Computed values

Al3B3N4As2 (P3m1, No. 156) / rev-vdW-DF2 / volume: 13.9 Å³ per atom
Sn2In3Pt3 (Pmm2, No. 25), ε_biax = +1% in the (100) plane / DFT (PBE) (remark: doubtful) / density of states within about 0.2 eV of the Fermi level: 0.407 states/eV per atom
MoCaSr2O6 (Fm-3m, No. 225), constrained to the Ba2CaMoO6 lattice / HSE06@PBE / calculated band gap: 3.85 eV [experiment: unstrained MoCaSr2O6 (P21/c): band gap = 2.7 eV (powder, diffuse reflectance)]
strontium stannate (P4/mbm, No. 127) / PBE+rVV10L (remark: doubtful: it includes the strain energy of another functional's geometry) / energy relative to the Pm-3m structure: -30.50 meV/atom
ordered BaZr0.5Ti0.5O3 (P4/mmm, No. 123), ε_biax = +1.5% in the (001) plane / DFT (PBE) / calculated band gap: 1.80 eV [experiment: unstrained BaZr0.5Ti0.5O3 (alloy, Pm-3m): band gap = 3.3 eV (diffuse reflectance)]
NiPd (R-3m, No. 166), ε_biax = +1% in the (0001) plane / MACE-MPA-0 (machine-learned potential) / energy relative to the unstrained cell: 2.619 meV/atom / mean in-plane stress, positive in tension: 3.040 GPa
HfZrTi2Si4 (Pm), +3% uniaxial strain along [010], other dimensions held / DFT (PBEsol) / mean distance to the nearest neighbour: 2.556 Å / shortest distance from Si to its first shell of neighbours: 2.459 Å / longest distance from Si to its first shell of neighbours: 2.848 Å
ZnSr3HF7 (Amm2, No. 38) / revPBE+D3(BJ) / hole mass (harmonic mean over directions): 2.421 m_e
ordered Sc0.4In0.2Ga0.4N (R3m, No. 160) / LAK / calculated smallest direct gap: 2.816 eV
cadmium metastannate (Cm, No. 8) / r2SCAN meta-GGA / volume: 12.6 Å³ per atom
C16 FeZr2, +2.25% shear, axes [001] and [110] / r2SCAN meta-GGA / density of states within about 0.2 eV of the Fermi level: 0.869 states/eV per atom / energy relative to the unstrained cell: 0.790 meV/atom / shear stress: 0.588 GPa
NbHfN2 (P-6m2, No. 187) / LAK (remark: doubtful: it includes the strain energy of another functional's geometry) / energy of formation: -1.36 eV per atom